Calculated properties

| Compound | Symmetry | Case | Functional | Average volume per atom [Å³ per atom] | measured |
|---|---|---|---|---|---|
| Zn4PdY | R3m, no. 160 | - | MACE-MPA-0 (machine-learned potential) | 17.1 | - |
| InScMg2 | P4/mmm, no. 123 | - | DFT-PBEsol | 21.5 | - |
| ZnSiO3 | Amm2 | - | DFT-r2SCAN | 13.0 | ZnSiO3 (C2/c): volume = 11.05 Å³/atom (diffraction) |
| ScBaSiF | P4/nmm, no. 129 | - | r²SCAN+D3(BJ)-ATM+SOC | 24.8 | - |
| ordered Ga0.75Al0.25Sb0.25As0.75 | Pm, no. 6 | - | MACE-MPA-0 (machine-learned potential) | 25.1 | - |
| MgZnPbSnS4 | P2/m | -1.2% uniaxial strain along [010] | CHGNet 0.3.0 (machine-learned potential) | 21.2 | - |
| SrCaCu2Si2 | P4mm | - | DFT-HSE06 | 20.8 | - |
| VAs | I41md, no. 109 | - | DFT-HSE06 | 14.5 | - |
| In4N3Sb | P3m1 | - | DFT-r2SCAN | 20.2 | - |
| Ag3Pt | Pm-3m, no. 221 | uniaxially strained by +2% along [001] | DFT-r2SCAN | 16.7 | - |
| Au2GeSb | R3m, no. 160 | - | MACE-MPA-0 (machine-learned potential) | 22.3 | - |
| Cu4CdCaO6 | Pmm2, no. 25 | - | HISS | 11.9 | - |